| compound | space group | system | functional | remark | result | lab value |
|---|---|---|---|---|---|---|
| SrZnGeS₄ | I4̄, tetragonal | - | PET-OMat-S+D3(BJ) (machine-learned potential) | without LO-TO splitting | highest-frequency Γ mode without LO–TO splitting 389 1/cm | - |
| CsKZn2P2 | P-3m1 | - | PBEsol | without LO-TO splitting | highest-frequency Γ mode without LO–TO splitting 321 1/cm | - |
| NaCN | Pnma, orthorhombic | - | PBEsol | without LO-TO splitting | highest-frequency Γ mode without LO–TO splitting 2113 1/cm | - |
| Y2RhAgAl4 | Amm2 | - | MS2 | - | average DOS within approximately ±0.2 eV of the Fermi level 0.457 states/eV per atom | - |
| Ge3Si7 | Imm2 | - | Tersoff (force field) | without LO-TO splitting | highest-frequency Γ mode without LO–TO splitting 523 1/cm | Ge3Si7 (alloy, Fd-3m): highest zone-centre phonon 499 cm⁻¹ (film, Raman) |
| AgSnGaF₆ | P312, trigonal | - | LAK | - | theoretical minimum direct band gap 3.225 eV | - |
| BaZnAsI | R3̄m, rhombohedral | - | rVV10 | - | formation energy per atom -1.14 eV atom⁻¹ | - |
| Li₂Nb₂Se₃S | P3m1, trigonal | -3% [112̄0] uniaxial strain | r2SCAN | - | volume 17.3 Å3/atom | - |